First-principles data

Compound, Space group, System, Functional, Remark, Result, measured
cubic lithium niobate, -, -, GGA-PBE, -, energy of formation -2.45 eV/atom, "LiNbO3 (rhombohedral, R3c): formation enthalpy = -1342 kJ/mol (powder, 298 K, oxide melt solution calorimetry with thermochemical cycle)"
In2Ga2PAs2Sb, Pmm2, +1.6% uniaxial strain along [001], HSE06 hybrid DFT, -, theoretical band gap 0.56 eV, -
Cd4S3Se, P3m1, -, r2SCAN meta-GGA, -, energy of formation -0.81 eV/atom, -
HfZr2NbSe8, R3m, at 4 GPa, GGA-PBEsol, -, lattice constant a 4.850 Å; lattice constant c 34.79 Å; density 7.630 g/cm³; mean distance to the nearest neighbour 2.629 Å, -
marcasite-type RuAs2, Pnnm, +2% biaxial strain in the (001) plane, GGA-PBE, -, mean electron mass 0.72 m_e, -
CaCoB3O7, Cmme, -, PBE+U, -, largest spin moment on one atom 0.000 μB, -
PbGe2SeTe2, P3m1, -, MACE-MPA-0 (machine-learned potential), without LO-TO splitting, top optical phonon 178 cm-1, -
Sr2AlNbO6, P4/mmm, -, GGA-PBE, -, lowest optical phonon at the zone centre (negative if imaginary) -35.71 cm⁻¹, -
simple cubic antimony, -, -, r2SCAN meta-GGA, -, bulk modulus 64 GPa, Sb (R-3m): bulk modulus = 41.1 GPa (298 K)
orthorhombic AlGa2Sb3, "Imm2, No. 44", -, GGA-PBE, -, lowest optical phonon at the zone centre (negative if imaginary) 57.91 cm⁻¹, -
monoclinic SnPbS2, "P2_1/m, No. 11", -, vdW-DF2, -, volume 29.4 Å³/atom, -
tetragonal ordered Ga0.25In0.25Al0.5N, "P4/mmm, No. 123", -, PET-OMat-S+D3(BJ) (machine-learned potential), -, elastic constant C44 172.7 GPa; Poisson's ratio (Hill average) 0.216; longitudinal speed of sound in a polycrystal 7.868 km/s; transverse speed of sound in a polycrystal 4.737 km/s; elastic Debye temperature 727.2 K, -